First-principles data

[DFT-r2SCAN] Sc3Ni3Zn8 (space group Immm, no. 71): volume per atom = 15.1 Å³/atom
[r2SCAN+rVV10] Cs2Cd3SiAs4 (space group C222, no. 21): volume per atom = 28.4 Å³/atom
[r2SCAN+rVV10] KLiHfTe3 (space group P21/m): volume per atom = 31.0 Å³/atom
[DFT-r2SCAN] CaNi2Pd (space group R-3m): volume per atom = 15.6 Å³/atom
[r2SCAN+rVV10] Tl4HfTe4 (space group R-3): volume per atom = 32.6 Å³/atom
[DFT-r2SCAN] Ba2CeSnO6 (space group Fm-3m, no. 225): volume per atom = 15.7 Å³/atom
[DFT-r2SCAN] KPuTiO6 (space group P-31c, no. 163): volume per atom = 16.0 Å³/atom
[r2SCAN+U] Na3GdMn3O3(AsO4)3 (space group P6_3/m, no. 176): volume per atom = 12.8 Å³/atom; vs experiment: volume = 12.68 Å³/atom (293 K, diffraction)
[DFT-r2SCAN] Ni8Ga2B (space group Immm, no. 71): volume per atom = 10.7 Å³/atom
[DFT-r2SCAN] Y3Zr2NbN6 (space group C2/m): volume per atom = 12.9 Å³/atom
[r2SCAN+U] LiCu2O2 (space group Pnma): volume per atom = 10.0 Å³/atom
[DFT-r2SCAN] Ti8Ga4CN3 (space group P-3m1, no. 164): volume per atom = 13.1 Å³/atom
[DFT-r2SCAN] Rb2Hg3ZnF12 (space group R-3m, no. 166): volume per atom = 19.0 Å³/atom
[DFT-r2SCAN] V4Pd5Pt4 (space group I4/m, no. 87): volume per atom = 14.6 Å³/atom
[r2SCAN+rVV10] Sr4La2Sb3O2 (space group I4/mmm, no. 139): volume per atom = 29.0 Å³/atom
[DFT-r2SCAN] Mg4IrPd2 (space group R-3m): volume per atom = 17.4 Å³/atom